Q: What does HSE06@PBE give for Ge3N4 [I-43d]?
A: The calculated largest spacing between adjacent energy levels near the Fermi level is 2.974 eV and the calculated energy separation between the highest filled and lowest empty states is 2.974 eV.

Task: estimate the PET-MAD-S 1.6 (machine-learned potential) result for GaAlIn4As6 [C222].
Answer: volume 26.5 A^3/atom

Q: What does GGA-PBEsol give for Pb substituting for In in Ag3In2Sn [P4/mmm] (1 in 8)?
A: The mean density of states in a window of roughly ±0.4 eV centred on EF is 0.352 states/eV per atom.

Task: estimate the GFN1-xTB (tight binding) result for BC8 Sn.
Answer: volume 30.0 A^3/atom
Measurements on Sn (I41/amd) find a volume of 27.06 Å³/atom (298 K, diffraction).

Task: estimate the PW91 result for In_{Sn} in ilmenite-type SnMgO3 (substituted fraction x = 1/8) (remark: doubtful: it includes the strain energy of another functional's geometry).
Answer: energy of substitution 2.54 eV

Task: estimate the PET-OMAD-S (machine-learned potential) result for Bi substituting for Sn in SnSi3C2Ge2 [R3m] (1 in 4).
Answer: energy of substitution 1.75 eV

Q: What does GGA-PBEsol give for ordered Ga0.25In0.75As [Pmm2]?
A: The volume is 26.8 A^3/atom.

Task: estimate the PBEsol+D3(BJ) result for a neutral Se vacancy (site 2 of 2) in Cd5S3Se2 [Cm] (30-atom cell, from the pure elements) (remark: doubtful: it includes the strain energy of another functional's geometry).
Answer: defect formation enthalpy ΔHf 3.23 eV

Task: estimate the HSE06@PBE result for ordered CsBr0.5Cl0.5 [R-3m].
Answer: calculated band-gap energy 5.78 eV

Q: What does PBE+D4 give for a chalcopyrite AlCuTe2(110) slab (6.4 Å thick layer) (remark: doubtful: it includes the strain energy of another functional's geometry)?
A: The surface energy σ is 0.50 J/m^2.

Q: What does GGA-PBEsol give for an α-Co(0001) slab (14.1 Å thick layer)?
A: The WF is 4.91 eV.
In the lab, it shows a work function of 5.1 eV (hcp, (0001) face, 300 K, photoemission).

Q: What does PBE+D3(BJ) give for an isolated sheet of ordered ZrSe1.5S0.5 [Cm] (1L nanosheet)?
A: The ionization potential (IP) is 5.66 eV.

Task: estimate the GGA-PBEsol result for an ordered Nb0.5Ta0.5C(110) slab [P4/mmm] (6.7 Å thick layer).
Answer: mean density of states in a window of roughly ±0.2 eV centred on EF 0.409 states/eV per atom

Task: estimate the PBE+D3(BJ) result for an isolated sheet of Mo2WS6 [Cm] (1L nanosheet).
Answer: ionization potential (IP) 5.84 eV

Q: What does GGA-PBEsol give for B_{C} in C [Fd-3m] (substituted fraction x = 1/54) (remark: doubtful)?
A: The total magnetic moment per cell is 0.330 μB and the maximum spin magnetic moment on a single atom is 0.013 μB.

Q: What does GGA-PBE give for a neutral Cu interstitial in CuSi2P3 [P3m1] (24-atom cell)?
A: The mean density of states in a window of roughly ±0.4 eV centred on EF is 0.356 states/eV per atom.

Q: What does HSE06@PBE give for the (100) surface of R-Nb2O5 [C2/m] (12.9 Å film)?
A: The calculated minimum direct band gap is 4.374 eV.
Measurements on bulk Nb2O5 (orthorhombic, Pbam) find a band gap of 3.5 eV.

Q: What does PBE+D3(BJ) give for a sheet of MgCuClBr3 [Cm] (1 layer)?
A: The maximum spin magnetic moment on a single atom is 0.420 μB, the mean density of states in a window of roughly ±0.2 eV centred on EF is 0.389 states/eV per atom and the near-EF spin polarization is -42.12 %.

Task: estimate the DFT-LDA result for Na3Cl2Br [C2/m].
Answer: volume 21.9 A^3/atom

Q: What does GGA-PBEsol give for a NaHS(100) slab [P21/m] (11.3 Å thick layer)?
A: The surface energy σ is 0.27 J/m^2.

Task: estimate the DFT-LDA result for ZrGe2O6 [C222].
Answer: CBM effective mass 0.88 mₑ

Q: What does GGA-PBEsol give for AlAs?
A: The volume is 22.9 A^3/atom.
In the lab, it shows a volume of 22.67 Å³/atom (diffraction).

Q: What does PBE+D3 give for an ordered Mg0.5Hg0.5Se(11-20) slab [P3m1] (8.5 Å thick layer) (remark: doubtful: it includes the strain energy of another functional's geometry)?
A: The surface energy σ is 0.41 J/m^2.

Task: estimate the PET-OMAD-S+D3(BJ) (machine-learned potential) result for ordered Sn0.5Ge0.5Se2 [C2/m].
Answer: volume 21.9 A^3/atom